Simulation summary

Formula, Space group, Case, Theory, Result, measured
RbSrClI2, P4/mmm, at 4 GPa, hybrid DFT (HSE06), theoretical minimum direct energy gap 5.017 eV, -
GaP, R-3m, -, DFT-PBEsol, theoretical minimum direct energy gap 1.132 eV, GaP (F-43m): smallest direct gap = 2.74 eV (approximate)
strontium germanate, R32, -, PW91, theoretical minimum direct energy gap 1.464 eV, "SrGeO3 (cubic perovskite, Pm-3m): smallest direct gap = 3.5 eV"
Cd2SSe, P-4m2, -, DFT-PBEsol, theoretical minimum direct energy gap 0.684 eV, -
ScInN2, R-3m, -, LDA (VWN), theoretical minimum direct energy gap 2.557 eV, -
Sn2S3Se, P3m1, -, HSE06@PBE, theoretical minimum direct energy gap 1.644 eV, -
Cd4ZnSe4Te, R3m, -2% uniaxial strain along [0001], HSEsol, theoretical minimum direct energy gap 0.719 eV, -
Ge3Si3N8, Cc, -1.5% biaxial strain in the (100) plane, HSE06@PBE, theoretical minimum direct energy gap 5.080 eV, -
KMgP, P4/nmm, -, GW (G0W0@PBE), theoretical minimum direct energy gap 2.773 eV, -
MgPb3Cd2O6, P4mm, at 3 GPa, DFT (LDA), theoretical minimum direct energy gap 1.245 eV, -
SnGe2O6, C2, -2.4% biaxial strain in the (001) plane, DFT-PBE, theoretical minimum direct energy gap 2.615 eV, -
CdHgS2, P3m1, -, HSE06@PBE, theoretical minimum direct energy gap 1.109 eV, -
Ga2SeS, P-6m2, +2% uniaxial strain along [1-100], PBE+D3(BJ), theoretical minimum direct energy gap 0.858 eV, -
iron(II) fluoride, P42/mnm, -, hybrid DFT (HSE06), theoretical minimum direct energy gap 3.885 eV; maximum spin magnetic moment on a single atom 3.427 μB, "ordered moment = 3.93 μB (rutile, single crystal, for Fe, high-energy nonresonant magnetic x-ray diffraction)"
GaAlN2, P3m1, -, PBE+D4, theoretical minimum direct energy gap 2.352 eV, -
8H-SiC, P63mc, -, HSE06@PBE, theoretical minimum direct energy gap 3.905 eV, "SiC (cubic, F-43m): smallest direct gap = 6.0 eV (300 K)"
wurtzite aluminum phosphide, -, +1% uniaxial strain along [1-100], PBE0, theoretical minimum direct energy gap 3.860 eV, "unstrained AlP (cubic, F-43m): smallest direct gap = 3.6 eV (4.2 K, at Γ point)"
In2GaP3, Imm2, -, DFT-PBEsol, theoretical minimum direct energy gap 0.813 eV, -
Ga2AlAs2Sb, Cm, -, HSE06@PBE, theoretical minimum direct energy gap 0.947 eV, -
cubic ZrO2, Fm-3m, -, GW (G0W0@PBE), theoretical minimum direct energy gap 5.084 eV, "ZrO2 (monoclinic, P21/c): smallest direct gap = 5.3 eV (electron energy loss spectroscopy)"
wurtzite lithium fluoride, P63mc, +1% biaxial strain in the (0001) plane, GW (G0W0@PBE), theoretical minimum direct energy gap 11.91 eV, "unstrained LiF (Fm-3m): band gap = 13.6 eV (direct, at zone centre)"
half-Heusler TaFeSb, F-43m, +0.5% biaxial strain in the (001) plane, DFT (LDA), theoretical minimum direct energy gap 1.495 eV, -
InBN2, Aem2, -, PBE0@PBE, theoretical minimum direct energy gap 3.809 eV, -
C, Fd-3m, -, rev-vdW-DF2, theoretical minimum direct energy gap 5.695 eV, smallest direct gap = 7.3 eV (ultraviolet reflectance with Kramers-Kronig analysis)